According to r²SCAN+D4, ordered InSe₀.₂₅S₀.₇₅ (P1, triclinic) (biaxially strained by +1.5% in the (001) plane) has a calculated band gap of 1.67 eV.
At the DFT (PBEsol) level, CoFe (Cmmm, orthorhombic) (at 4 GPa) shows a net spin moment of 2.12 μB/atom. In the lab, CoFe (Pm-3m) at ambient pressure shows a saturation moment per atom of 2.4 μB (nearly complete atomic order).
According to DFT (PBEsol), LaPd₂Al₃ (P6/mmm, hexagonal) has a C33 of 215.4 GPa, a C44 of 59.72 GPa, a Poisson's ratio (Hill) of 0.285, an isotropic aggregate V_P of 5.409 km s⁻¹, a polycrystalline transverse sound velocity of 2.965 km s⁻¹ and a Θ_D (elastic) of 374.1 K.
According to r2SCAN meta-GGA, Zr3C2 (P63/mmc) has a formation energy per atom of -0.88 eV atom⁻¹.
At the DFT-LDA level, MgIn2GeO6 (P-6m2) (remark: doubtful: the gap is so narrow that the bands may be crossed or inverted) shows a calculated band gap of 0.12 eV.
At the DFT (PBEsol) level, Co6ZnGeC2 (P4/mmm) shows an electronic DOS in a window of about ±0.2 eV centered on the Fermi energy of 0.629 states/eV per atom.
At the r2SCAN meta-GGA level, Ge₂Sb₂Te₅ (Cm, monoclinic) (biaxially strained by +3.6% in the (100) plane) (remark: doubtful) shows a strain energy of 15.37 meV/atom.
According to DFT-LDA, CdAuSb (P4/nmm, tetragonal) (at 2 GPa) has a density of states at the Fermi level of 0.263 states/eV per atom.
At the DFT (PBE) level, α-CsReO₄ (I4₁/amd, tetragonal) shows a mean atomic volume of 23.4 Å3/atom.
According to PET-OMAD-S (machine-learned potential), ordered Zn₀.₂₅Hg₀.₇₅S (Cm, monoclinic) has an incompressibility of 61 GPa.
At the DFT (PBE) level, C49 TiSi₂ shows a mean atomic volume of 14.4 Å3/atom. In experiments on TiSi2 (Fddd), the volume is 14.14 Å³/atom (diffraction).
According to LAK, Sr2ZrNbO6 (P4/mmm) (at 16 GPa) has an electronic DOS in a window of about ±0.2 eV centered on the Fermi energy of 0.208 states/eV per atom.
At the r2SCAN meta-GGA level, ordered CoSi₀.₅Ge₀.₅ (P4/mmm, tetragonal) shows a net spin moment of 0.47 μB/atom.
According to DFT (PBE), InAlPSb (R3m, rhombohedral) has a calculated band gap of 0.19 eV.
At the DFT (PBEsol) level, BaSe₃ (P-42₁m, tetragonal) (biaxially strained by +2.25% in the (001) plane) shows a lowest zone-center optical phonon frequency (negative if imaginary) of 52.56 cm^-1.
At the DFT-LDA level, a free-standing 2D crystal of Sn₃Ge₅S₄Se₄ (biaxial strain ε_∥ = +1%) shows a calculated direct band gap of 0.878 eV.